Calculated properties

Ge8S2Se5Te [Pm] / DFT (LDA) / effective mass of electrons 0.26 m0
WHf5Cr2N8 [Cm, #8] / DFT-PBEsol (remark: not the ground state) / enthalpy of formation -1.11 eV per atom
Sn3SiO8 [P3m1, #156] / HSE06@PBE / calculated minimum direct band gap 3.566 eV
InScZnO4 [R3m, #160] / DFT-PBEsol / density ρ 5.483 g/cm^3 / average nearest-neighbour interatomic distance 2.025 Å / a 3.392 Å / c-axis length 26.36 Å / mean Sc-site bond distance (CN = 5) 2.019 Å
Al2GaP2As [P3m1, #156], under uniaxial strain of +2% in the [11-20] direction / MACE-MPA-0+D3(BJ) (machine-learned potential) / mean atomic volume 21.1 A^3/atom
TaNbWC3 [P-62m, #189] / RPBE (remark: doubtful: it includes the strain energy of another functional's geometry) / energy difference ΔE with respect to the P-6 ordered configuration -0.574 meV atom⁻¹
TiCrP [P-62m, #189] / DFT-r2SCAN / a 6.380 Å / c-axis length 3.230 Å / density ρ 5.724 g/cm^3 / average nearest-neighbour interatomic distance 2.396 Å / shortest bond length from P to its first coordination sphere 2.288 Å / largest P–ligand distance in the first coordination shell 2.525 Å; vs lab value: a = 6.4, c = 3.29 Å (diffraction)
wurtzite CdSe / PBE+D3(BJ) / elastic constant C33 80.33 GPa / elastic constant C44 11.67 GPa / VRH Poisson's ratio 0.376 / longitudinal sound speed in the polycrystalline material 3.506 km/s / speed of sound (shear waves, polycrystal) 1.562 km/s / Debye temperature derived from elastic moduli 171.9 K; vs lab value: C33 = 83.6 GPa (single crystal, 298 K), C44 = 13.4 GPa, Poisson's ratio = 0.37, longitudinal speed of sound = 3.86 km/s (single crystal, 300 K, piezoelectrically active mode), transverse speed of sound = 1.54 km/s (300 K), Debye temperature = 180 K